Simulation summary

| Compound | Space group | Theory | Rigidity modulus [GPa] | Young's modulus [GPa] | Lateral contraction ratio ν | Density [g/cm³] | Hydrostatic bulk modulus [GPa] | Universal elastic anisotropy index | observed |
|---|---|---|---|---|---|---|---|---|---|
| Sc6HfS8 | Fm-3m | r²SCAN | 58.4 | 145 | 0.24 | 4.20 | 94.7 | 0.83 | - |
| CaPtGeSi2 | I4mm | r²SCAN | 42.5 | 112 | 0.32 | 6.59 | 103 | 0.09 | - |
| C11H6ClMnO4S | #2 | r2SCAN+rVV10 | 5.8 | 14.9 | 0.28 | 1.82 | 10.0 | 2.1 | - |
| CsCuCl3 | #178 | r2SCAN+rVV10 | 10.6 | 27.0 | 0.27 | 3.81 | 19.3 | 0.62 | bulk modulus = 17 GPa (distorted hexagonal perovskite, 300 K, synchrotron powder XRD in diamond anvil cell) |
| Zn2AlAsO6 | C2/c | r²SCAN | 69.4 | 185 | 0.33 | 5.39 | 179 | 1.5 | - |
| AgSeF6 | #225 | r²SCAN | 12.7 | 35.2 | 0.38 | 3.51 | 49.5 | 10 | - |
| Ca2Cu(PO4)2 | #2 | r²SCAN | 30.4 | 79.6 | 0.31 | 3.29 | 62.3 | 1.2 | - |
| K6PaO6 | R-3 | r²SCAN | 16.9 | 41.7 | 0.23 | 3.70 | 21.4 | 3.0 | - |
| HfVGa | Imma | r²SCAN | 80.0 | 197 | 0.23 | 9.81 | 122 | 0.30 | - |
| D03-type V3Al | - | r²SCAN | 80.2 | 204 | 0.27 | 5.25 | 148 | 0.54 | - |
| Y2NiGa8 | P4/mmm | r²SCAN | 46.6 | 118 | 0.26 | 6.72 | 83.5 | 0.14 | - |
| Rh3InGe2 | #194 | r²SCAN | 56.0 | 150 | 0.34 | 10.1 | 151 | 1.2 | - |